| Compound | Symmetry | System | experimental value | Functional | Remark | Calculated Eg [eV] |
|---|---|---|---|---|---|---|
| CaGeP2S6 | Pc, #7 | - | - | HSE06 hybrid DFT | - | 3.08 |
| RhAsO4 | I41md, #109 | - | - | GW (G0W0@r2SCAN) | - | 1.18 |
| CdReCO6 | P-1 | - | - | r2SCAN meta-GGA | - | 3.53 |
| Li3PS4 | I-42m, #121 | - | - | r2SCAN meta-GGA | - | 3.27 |
| Sc2Ta4O2Se11 | C2/m, #12 | - | - | HSE06 hybrid DFT | - | 0.22 |
| Rb2(N3)Br | P4/mbm | - | - | r2SCAN+rVV10 | - | 4.50 |
| LaCuTe2 | P3m1, #156 | - | - | HSE06 hybrid DFT | - | 1.27 |
| CsSb3Te2 | P-3m1, #164 | start: r²SCAN | - | GW (G0W0@r2SCAN) | - | 0.65 |
| TlGaF4 | C2/c | - | - | HSE06 hybrid DFT | - | 5.58 |
| Ra2CuCd | Cmcm, #63 | - | - | r2SCAN meta-GGA | - | 0.00 |
| AgAuBr2 | Ibam, #72 | - | - | vdW-DF-cx | - | 1.49 |
| Li2NiUO4 | Imm2, #44 | - | - | r2SCAN+U | - | 0.30 |
| RbNaSnO3 | C2/c, #15 | - | - | HSE06 hybrid DFT | - | 3.79 |
| YNbO4 | I41/amd | - | YNbO4 (monoclinic fergusonite, C2/c): band gap = 4.55 eV (powder, UV-vis diffuse reflectance) | HSE06 hybrid DFT | - | 5.69 |
| Ca6N3H2I | P-3m1, #164 | - | - | DD-r2SCANH with spin-orbit coupling | - | 3.15 |
| TiWSb2O8 | P1, #1 | - | - | HSE06 hybrid DFT | - | 3.22 |
| BaSi4H2 | P-3m1, #164 | - | - | HSE06+D3 | - | 0.63 |
| Sr2H2IBr | P4mm, #99 | - | - | HSE06 hybrid DFT | - | 4.45 |
| Cu9Ga13S24 | P-4, #81 | - | - | HSE06+D3 | - | 1.75 |
| HfGeTe4 | C2/m, #12 | - | HfGeTe4 (Cmc21): band gap = 0.6 eV (UV-vis-NIR absorption) | r2SCAN+rVV10 | - | 0.00 |
| Tl2TeBr6 | P4/mnc | - | optical gap = 2.06 eV (optical) | r2SCAN+rVV10 | - | 2.21 |
| SmCrS3 | Pnma, #62 | - | - | HSE06 hybrid DFT | 4f levels left out | 1.06 |
| Tl2SnSb2Se6 | P-3, #147 | - | - | HSE06 hybrid DFT | - | 1.09 |
| Li8GeO6 | Cm, #8 | - | - | HSE06 hybrid DFT | - | 5.40 |